Computed values

Calculations on cubic VMo3 in Fm-3m with MS0 yield a ΔH_f of -0.12 eV atom⁻¹.

With HISS, we obtain for tetragonal ZrTiAg2In2 in P-4m2 (remark: doubtful: the gap is so narrow that the bands may be crossed or inverted) a calculated E_g of 0.11 eV.

With r2SCANh, we obtain for rhombohedral Ba4N2HI in R-3m (+2.25% uniaxial deformation along [0001]) a calculated direct band gap of 2.082 eV.

With DFT-r2SCAN, we obtain for monoclinic Sc4S4TeSe in C2/m an atomic volume of 24.0 Å^3/atom.

Calculations on rhombohedral ordered Si0.5Ge0.1Sn0.4 in R3m (pressurized to 1 GPa) with DFT-r2SCAN yield a lattice parameter a of 4.172 Å, a unit-cell edge length c of 50.99 Å, a density of 4.459 g/cc, an average nearest-neighbor distance of 2.442 Å, a min. Sn–1NN distance of 2.568 Å and a longest Sn–neighbour distance in the first coordination sphere of 2.816 Å.

Calculations on orthorhombic Pb3CdSTe3 in Amm2 with DFT-HSE06 yield a calculated E_g of 1.13 eV.

With DFT-PBEsol, we obtain for cubic BaMgZn2 in Fm-3m an atomic volume of 24.4 Å^3/atom.

Calculations on rhombohedral In2GaAlSb4 in R3m with PET-OMAD-S+D3(BJ) (machine-learned potential) yield a Voigt–Reuss–Hill shear modulus of 23.10 GPa, a polycrystalline Young's modulus (Hill) of 59.97 GPa, an elastic constant C11 of 85.60 GPa, an elastic constant C12 of 33.57 GPa, an elastic constant C13 of 28.60 GPa and an elastic constant C33 of 93.46 GPa.

With SOGGA11, we obtain for orthorhombic TiRu in Pnma a ΔH_f of -0.44 eV atom⁻¹. Experiment gives TiRu (Pm-3m) a formation enthalpy of -154 kJ/mol (by calorimetry).

With DFT-r2SCAN, we obtain for rhombohedral MgCd2Zn2O5 in R3m ((10-10) in-plane biaxial strain of -1%) an E_strain of 1.420 meV/atom and a half-trace of the in-plane stress tensor (compression negative) of -1.673 GPa.

Calculations on orthorhombic MgCdZn2Te4 in Amm2 with optB88-vdW yield a calculated E_g of 0.88 eV.

With HSEsol, we obtain for tetragonal ZnHfN2 in I-42d ((001) in-plane biaxial strain of +0.8%) a calculated direct band gap of 3.789 eV.

Calculations on orthorhombic ordered Al0.5Ga0.5P in Pmn2_1 with DFT-PBEsol yield a Γ-point frequency of the computational cell's topmost phonon branch of 455.1 1/cm and an alloy formation enthalpy from the P42/mnm parent compounds AlP and GaP of 4.084 meV/atom.

Calculations on stannite Cu2ZnGeS4 (+0.8% uniaxial deformation along [001]) with DFT-r2SCAN yield a minimum optical phonon frequency ω_min at the Γ point (imaginary modes negative) of 82.89 1/cm.

Calculations on hexagonal Ti4GeSiC2 in P-6m2 with PBEsol+DMFT yield a largest long-lived d-shell local moment in the paramagnetic state of 0.083 μB, a largest equal-time local magnetic moment of any d shell of 1.564 μB and a QP mass enhancement of 1.101.

Calculations on monoclinic BaHfSb2 in C2/m with r2SCAN+SOC yield an average DOS within approximately ±0.4 eV of the Fermi level of 0.206 states/eV per atom.

Calculations on monoclinic Hg6S3SeTe2 in C2/m (in the Pb6S3SeTe2 lattice) with DFT (LDA) (remark: doubtful: a control may not isolate what it is meant to, or may not be quite as described) yield an average DOS within approximately ±0.4 eV of the Fermi level of 0.326 states/eV per atom.

Calculations on cubic PtPdSi in F-43m with LAK yield a ΔH_f of -0.66 eV atom⁻¹.

With DFT-r2SCAN, we obtain for tetragonal Ti2ZrVGe2 in P-4m2 (-1.5% (001) biaxial strain, out-of-plane dimension fixed) a minimum optical phonon frequency ω_min at the Γ point (imaginary modes negative) of 114.9 1/cm.

With DFT (LDA), we obtain for rhombohedral TaNb5N6 in R32 an average DOS within approximately ±0.4 eV of the Fermi level of 0.153 states/eV per atom.

With DFT-HSE06, we obtain for tetragonal InGa2Sb3 in I-4m2 (pressurized to 1 GPa) a calculated direct band gap of 0.618 eV.

With DFT-r2SCAN, we obtain for Mg2ScWS5O in P1 an average nearest-neighbor distance around S (CN = 4) of 2.537 Å.

Calculations on orthorhombic ordered Sn0.25Si0.75 in Cmcm ((100) in-plane biaxial strain of -1.5%) with GFN1-xTB (tight binding) yield an E_strain of 3.705 meV/atom and a half-trace of the in-plane stress tensor (compression negative) of -1.504 GPa.

Calculations on tetragonal SiS2 in I-42d ((110) in-plane biaxial strain of -1.6%) with DFT (LDA) yield an atomic volume of 20.1 Å^3/atom. Experimentally, unstrained SiS2 (I-42d) has a volume of 21.34 Å³/atom (diffraction).

Calculations on monoclinic MgSc2HfN4 in P2/m (+2% uniaxial deformation along [100]) with DFT-r2SCAN yield an atomic volume of 11.4 Å^3/atom.

Calculations on monoclinic TaNb3V in Cm with DFT-PBEsol yield a bulk modulus K of 188 GPa.

With DFT-HSE06, we obtain for trigonal Mg6Pd2Cu in P-3m1 an atomic volume of 17.7 Å^3/atom.

Calculations on cubic Rb3OI in Pm-3m with DFT-r2SCAN yield a calculated E_g of 0.99 eV.

With DFT-PBEsol, we obtain for ZrSiC2 in Pmn21 a θ_D from elastic constants of 750.7 K.

With DFT-PBEsol, we obtain for TiPdAl in P-62m an elastic constant C33 of 131.2 GPa, an elastic constant C44 of 72.04 GPa, a Voigt-Reuss-Hill Poisson ratio ν_VRH of 0.344, a polycrystalline P-wave velocity of 5.612 km s⁻¹, a polycrystalline transverse sound velocity of 2.735 km s⁻¹ and a θ_D from elastic constants of 369.2 K.

With vdW-DF, we obtain for trigonal Ta4WC2N3 in P3m1 an average DOS within approximately ±0.2 eV of the Fermi level of 0.288 states/eV per atom.

With DFT (LDA), we obtain for tetragonal YZn3Al4 in P4/mmm an average DOS within approximately ±0.2 eV of the Fermi level of 0.202 states/eV per atom.